At the r2SCAN+D3(BJ) level, wurtzite ZnTe [P6₃mc] shows a theoretical minimum direct energy gap of 1.937 eV. In the lab, ZnTe (P63mc) shows a band gap of 2.3 eV (nanostructure, micro-photoluminescence of single nanowires at room temperature). At the HSE06+D3(BJ)-ATM level, VNbO₅ [Cm] (-1.2% biaxial strain in the (001) plane) shows a theoretical minimum direct energy gap of 3.665 eV. According to optB88-vdW, Nb₂LiAgO₆ [R3] (on the lattice of NaLiNb2O6) has a theoretical minimum direct energy gap of 2.050 eV. At the GW (G0W0@PBEsol) level, AlN [P6₃/mmc] (at 1.5 GPa) shows a theoretical minimum direct energy gap of 4.007 eV. As measured, AlN (F-43m) has a smallest direct gap of 5.93 eV (film, spectroscopic ellipsometry). According to HSE06@PBE, TaAlO₄ [C2/m] (-2.25% uniaxial strain along [010], other dimensions held) has a theoretical minimum direct energy gap of 6.466 eV. According to PBE+D3, SnZnO₃ [C2/m] (+2% uniaxial strain along [010]) has a theoretical minimum direct energy gap of 0.838 eV. In the lab, unstrained SnZnO3 (R-3) shows a band gap of 3.7 eV (powder, optical absorption). At the PBE+D3(BJ) level, ordered In₀.₅Ga₀.₅S [R3m] shows a theoretical minimum direct energy gap of 0.946 eV. At the PBE0@PBE level, ordered Al₀.₂₅Ga₀.₇₅N [Cm] (+3% shear strain between [001] and [010]) shows a theoretical minimum direct energy gap of 4.496 eV. In experiments on Al0.25Ga0.75N (alloy, P63mc), the band gap is 3.95 eV (film, 106 nm, 300 K, spectroscopic ellipsometry).